crystal, space group, system, theory, remark, maximum zone-center phonon frequency (no LO-TO splitting) [1/cm], measured
ordered Cr2Ga0.5Al0.5B2, "Cmmm, no. 65", -, MACE-MPA-0 (machine-learned potential), without LO-TO splitting, 898, -
trigonal Te, P3221, at 1.5 GPa, r2SCAN+D3(BJ), without LO-TO splitting, 135, "Te (hexagonal (trigonal) tellurium, P3121) at ambient pressure: highest zone-centre phonon = 141.1 cm⁻¹ (Raman)"